Calculated properties

formula & symmetry & case & method & remark & result & lab value \\
\hline
ZrCu & Pm-3m, no. 221 & ε$_{biax}$ = +3% in the (111) plane, all other strains zero & DFT (PBEsol) & - & density of electronic states g(E) within roughly 0.2 eV on either side of the Fermi level 1.436 states/eV per atom; mean Fermi speed 2.835 10⁵ m/s; E$_{strained}$ − E$_{unstrained}$ 26.21 meV per atom; average in-plane normal stress (+ tensile, − compressive) 7.627 GPa & - \\
Al$_{2}$NiCo & P4/mmm, no. 123 & +2% isotropic strain within the (001) plane & DFT-LDA & - & density of electronic states g(E) within roughly 0.2 eV on either side of the Fermi level 0.620 states/eV per atom; mean Fermi speed 3.669 10⁵ m/s; spin polarization P close to the Fermi level 7.90 %; largest local magnetic moment (spin contribution) 0.265 μB & - \\
Ir & - & - & DFT (PBEsol) & - & density of electronic states g(E) within roughly 0.2 eV on either side of the Fermi level 0.911 states/eV per atom; mean Fermi speed 7.894 10⁵ m/s; polycrystalline shear modulus in the Voigt-Reuss-Hill approximation 242.2 GPa; isotropic Young's modulus in the Voigt–Reuss–Hill (VRH) scheme 602.0 GPa; C$_{11}$ 647.5 GPa; C$_{12}$ 261.2 GPa & shear modulus 210 GPa (fcc, 293 K), Young's modulus 527 GPa (dynamic), C11 580 GPa (single crystal, 300 K), C12 242 GPa (fcc, 298 K) \\
BiIn$_{2}$ & P6/mmm, no. 191 & - & DFT (PBEsol) & doubtful & density of electronic states g(E) within roughly 0.2 eV on either side of the Fermi level 0.413 states/eV per atom & - \\
ZnCu$_{3}$NiCo$_{3}$ & P-6m2, no. 187 & - & PW91 & - & density of electronic states g(E) within roughly 0.2 eV on either side of the Fermi level 0.813 states/eV per atom; spin polarization P close to the Fermi level -53.38 %; largest local magnetic moment (spin contribution) 1.526 μB & - \\
GaTi$_{2}$SeS$_{2}$ & C2, no. 5 & - & DFT (PBEsol) & - & density of electronic states g(E) within roughly 0.2 eV on either side of the Fermi level 0.650 states/eV per atom & - \\
Y$_{2}$AsTe$_{2}$S & P-3m1, no. 164 & - & DFT (r2SCAN) & - & density of electronic states g(E) within roughly 0.2 eV on either side of the Fermi level 0.800 states/eV per atom & - \\
Ni$_{3}$Mn$_{3}$AsP$_{2}$ & P-6, no. 174 & - & DFT-LDA & not the ground state & density of electronic states g(E) within roughly 0.2 eV on either side of the Fermi level 0.758 states/eV per atom; spin polarization P close to the Fermi level -28.56 %; largest local magnetic moment (spin contribution) 2.828 μB & - \\
FeSc$_{3}$Y$_{3}$Sb$_{2}$ & Amm2, no. 38 & under uniaxial strain of +2% in the [010] direction, other dimensions fixed & LAK & - & density of electronic states g(E) within roughly 0.2 eV on either side of the Fermi level 0.905 states/eV per atom & - \\
GaNi$_{2}$Ru & Fm-3m, no. 225 & at a pressure of 4 GPa & DFT (PBEsol) & - & density of electronic states g(E) within roughly 0.2 eV on either side of the Fermi level 1.446 states/eV per atom; mean Fermi speed 1.524 10⁵ m/s; spin polarization P close to the Fermi level -43.50 %; largest local magnetic moment (spin contribution) 0.637 μB & - \\
TaW2Si6 & C222 & - & optB88-vdW & - & density of electronic states g(E) within roughly 0.2 eV on either side of the Fermi level 0.262 states/eV per atom & - \\
Au$_{2}$Ge$_{2}$S$_{5}$ & P-3m1, no. 164 & - & PBE+SOC & doubtful & density of electronic states g(E) within roughly 0.2 eV on either side of the Fermi level 0.534 states/eV per atom & - \\
Pt$_{2}$GeSi & Pmn2$_{1}$, no. 31 & ε$_{biax}$ = +1.5% in the (010) plane, all other strains zero & AM05 & - & density of electronic states g(E) within roughly 0.2 eV on either side of the Fermi level 0.260 states/eV per atom & - \\
TiS & R-3m & - & DFT (r2SCAN) & - & density of electronic states g(E) within roughly 0.2 eV on either side of the Fermi level 0.763 states/eV per atom & - \\
TaN & P6$_{3}$/mmc, no. 194 & -4.5% isotropic strain within the (0001) plane & r²SCAN+rVV10 & - & density of electronic states g(E) within roughly 0.2 eV on either side of the Fermi level 0.168 states/eV per atom; mean Fermi speed 6.423 10⁵ m/s; E$_{strained}$ − E$_{unstrained}$ 122.6 meV per atom; average in-plane normal stress (+ tensile, − compressive) -44.13 GPa & - \\
WHfSSe3 & P3m1 & on the lattice of WMoSSe3 & DFT (r2SCAN) & - & density of electronic states g(E) within roughly 0.2 eV on either side of the Fermi level 0.185 states/eV per atom & - \\